| Crystal | Symmetry | Functional | Computed band gap [eV] | experiment |
|---|---|---|---|---|
| hexagonal BN | P-6m2 | G0W0 with spin-orbit coupling | 6.09 | BN (hexagonal, P63/mmc): band gap = 6.4 eV (approximate) |
| tetragonal RbNbBr6 | I-4 | r2SCAN+rVV10 | 1.68 | - |
| monoclinic ZnSb2F8 | C2/m | HSE06+D3 | 5.74 | - |
| cubic LiScO2 | Fd-3m | r2SCAN meta-GGA | 4.20 | - |
| tetragonal LiMgHg2 | P4/mmm | r2SCAN meta-GGA | 0.00 | - |
| BaPbAlTaO6 | F-43m | r2SCAN meta-GGA | 3.88 | - |
| CaSnO3 | Cmcm | HSE06 hybrid DFT | 4.33 | CaSnO3 (orthorhombic perovskite): band gap = 4.4 eV |
| Rb3(CN)2Br | P-3m1 | HSE06 hybrid DFT | 6.49 | - |
| tetragonal USnTe | P4/nmm | DFT (PBEsol) | 0.00 | - |
| orthorhombic Na4Mg4Bi3Sb | Pmc21 | HSE06 hybrid DFT | 0.90 | - |
| trigonal BaSrIn4P4 | P-3m1 | HSE06 hybrid DFT | 0.81 | - |
| Tl2PtSiSe4 | I4/mcm | HSE06 hybrid DFT | 0.65 | - |
| rhombohedral Zn2ScGaO5 | R3m | HSE06 hybrid DFT | 3.86 | - |
| soda niter (NaNO3) | - | HSE06 hybrid DFT | 5.17 | - |
| defect chalcopyrite CdAl2Te4 | - | DD-RSH-CAM with spin-orbit coupling | 2.61 | - |
| hexagonal Cs3OCl | P63/mmc | HSE06 hybrid DFT | 3.14 | - |
| orthorhombic Sr3Ca2SnS6 | Cmcm | HSE06 hybrid DFT | 1.23 | - |
| monoclinic ScSF | C2/m | r2SCAN+D4 | 1.94 | - |
| triclinic KWB3O8 | P1 | HSE06 hybrid DFT | 4.90 | - |
| alpha-V2O5 | Pmmn | HSE06 hybrid DFT | 3.42 | optical gap = 2.31 eV (powder, diffuse reflectance) |
| In2Te5(I) | Cc | HSE06 hybrid DFT | 1.36 | - |
| hexagonal Li2CrO2F | P63/mmc | r2SCAN+U | 3.43 | - |
| orthorhombic Ca2CdP2 | Cmc21 | HSE06 hybrid DFT | 2.01 | optical gap = 1.98 eV (at an unstated temperature, by optical measurements) |
| RaAc2Sn2GeO10 | P4/mmm | HSE06 hybrid DFT | 3.53 | - |